Calculated properties

ordered Sn0.25Si0.75O2 (space group Immm), neutral oxygen monovacancy (V_O) (site 2 of 3), 48-atom cell
functional: HSE06@PBE
theoretical widest gap near the Fermi level: 3.735 eV
theoretical gap between filled and empty levels: 3.735 eV

NaLiAl2S4 (space group P3m1)
functional: PET-MAD-S 1.6 (machine-learned potential)
energy of formation: -1.26 eV per atom

Ga6TeSe5 (space group Cm), 2D slab, 2 layers
functional: r2SCAN+D3(BJ)
remark: doubtful
electron affinity: 3.59 eV

InS (space group P63/mmc), sheet, 1 layer
functional: r2SCAN+rVV10
theoretical smallest direct gap: 2.383 eV
measured: bulk InS (orthorhombic, Pnnm): smallest direct gap 2.58 eV (single crystal, 10 K, optical absorption)